With rVV10, we obtain for C₁₈H₈N₄Te₂ (C2/m, #12) ((001) plane strained biaxially by +2%) a computed band gap of 0.0 eV. Calculations on Cd2 Mg1 O6 W1 (P2₁/c, #14) with DFT (PBEsol) yield a formation energy of -1.9 eV per atom. With r2SCAN meta-GGA, we obtain for Nb3Mn5Co3Zn (P3m1) (remark: doubtful) a magnetic moment of 0.2 μB per atom. With r²SCAN+D3(BJ), we obtain for HfZrSnS3Se3 (Cm) a density of 5.472 g/cm³, a mean distance to the nearest neighbour of 2.581 Å, a lattice constant a of 19.45 Å, a lattice constant b of 3.713 Å, a lattice constant c of 6.065 Å and a β of the conventional cell of 90.92 °. With SG4, we obtain for F4 H1 Li5 (R-3m, #166) ((0001) plane strained biaxially by +1.5%) a volume of 8 Å³ per atom. Calculations on C8 Mo1 Si5 V2 (R3m, #160) with DFT (PBEsol) yield a volume of 11 Å³ per atom. Calculations on Ir2 Pt7 (P-31m, #162) with HSE06 hybrid DFT yield a volume of 15 Å³ per atom. Calculations on Co1 Cu1 La2 O6 (R-3, #148) with r2SCAN meta-GGA yield a lattice constant a of 5.503 Å, a lattice constant c of 13.10 Å, a density of 7.194 g/cm³ and a mean distance to the nearest neighbour of 2.020 Å. Calculations on Au6 Bi1 Ni1 (P4/mmm, #123) with HSE06 hybrid DFT yield a volume of 18 Å³ per atom. With HSE06+BSE, we obtain for wurtzite magnesium telluride (-1.5% axial strain in the [11-20] direction) a refractive index at 589 nm with excitons of 2.776. Calculations on Ge12 Pb1 Sn3 (P3m1, #156) with r2SCAN meta-GGA yield a formation energy of 0.1 eV per atom. With HSE06 hybrid DFT, we obtain for Ge1 Hf1 N2 O1 (Cc, #9) ((001) plane strained biaxially by -0.5%) a lattice constant a of 10.12 Å, a lattice constant b of 6.138 Å, a lattice constant c of 5.436 Å, a density of 5.805 g/cm³, a mean distance to the nearest neighbour of 1.815 Å and a shortest distance from O to its first shell of neighbours of 1.751 Å. Calculations on Hf4CB (I41md) (on the lattice of Hf4CN) with HSE06 hybrid DFT yield a computed band gap of 0.0 eV. Calculations on V3W2 (C2/m) with HSE06 hybrid DFT yield a volume of 14 Å³ per atom. With SevenNet-0 (machine-learned potential), we obtain for C1 Co1 Mn1 Si2 Y2 (Cm, #8) a lowest optical phonon at the zone centre (negative if imaginary) of 122.8 cm⁻¹. Calculations on Pt7Cu (Fm-3m) with N12-SX yield a density of states within about 0.2 eV of the Fermi level of 0.686 states/eV per atom. Calculations on O1 P1 Zr3 (R-3, #148) (R-3-type order, 62% pairs of dissimilar atoms) with DFT (PBEsol) yield a formation energy of -1.6 eV per atom. Calculations on O12 Sc6 Ta1 (R-3, #148) with DFT (PBEsol) yield a volume of 11 Å³ per atom. Calculations on Al7 P1 Sb6 (I-4m2, #119) with r2SCAN meta-GGA yield an electron effective mass of 0.28 electron masses. With DD-r²SCANH, we obtain for Co2 Ge1 Nb2 Si1 (P-4m2, #115) (+2.4% strain along the [001] axis, no transverse cell relaxation) a computed smallest direct gap of 1.718 eV. With r²SCAN+D3(BJ), we obtain for C₁₄H₉I (Pnma, #62) (remark: without LO-TO splitting) a highest zone-center phonon of 3195 cm⁻¹. With MS-B86bl, we obtain for Co4 Ir1 Ti1 (F-43m, #216) (remark: doubtful) a density of states within about 0.2 eV of the Fermi level of 0.930 states/eV per atom, a spin polarisation near the Fermi level of -49.91 % and a largest spin moment on one atom of 1.651 μB. Calculations on N2 O1 Zr2 (I4/mmm, #139) ((100) plane strained biaxially by +2%) with SCAN+rVV10 yield an energy relative to the unstrained cell of 7.788 meV/atom and a mean in-plane stress, positive in tension of 3.662 GPa. Calculations on Ag1 Ba4 Cu1 Si6 (Fmm2, #42) with SevenNet-0 (machine-learned potential) yield a bulk modulus of 48 GPa. Calculations on Ta2Co3NiSi6 (R3m) with r2SCAN meta-GGA yield a volume of 14 Å³ per atom. Calculations on a nanosheet of Bi1 In1 Sn1 Te4 with PET-MAD-S 1.6 (machine-learned potential) yield a formation energy of -0.3 eV per atom. Calculations on Nb4C3P (R-3m) with DFT (PBEsol) yield a formation energy of -0.7 eV per atom. With PET-MAD-S 1.6 (machine-learned potential), we obtain for As1 Bi1 Nb1 Ta1 (Cm, #8) (remark: without LO-TO splitting) a highest zone-center phonon of 266 cm⁻¹. Calculations on TiNb2Mn3 (P4/mmm) (+2.4% uniaxial strain along [001]) with DFT (PBEsol) yield a largest spin moment on one atom of 0.000 μB, an energy relative to the unstrained cell of 7.886 meV/atom and a uniaxial stress, positive in tension of 8.109 GPa. With PBEsol+DMFT, we obtain for CrOF2 (C2/c) a largest lasting moment of a d shell in the paramagnet of 1.942 μB and a largest instantaneous moment of a d shell of 2.340 μB. With HSE06 hybrid DFT, we obtain for Ir1 Li1 Sn1 Ti1 (F-43m, #216) a bulk modulus of 165 GPa. In the lab, AgAlS2 (P3m1) shows a volume of 18.14 Å³/atom (diffraction). Calculations on silver aluminum sulfide (AgAlS₂) (R3m, #160) with HSE06 hybrid DFT yield a volume of 18 Å³ per atom.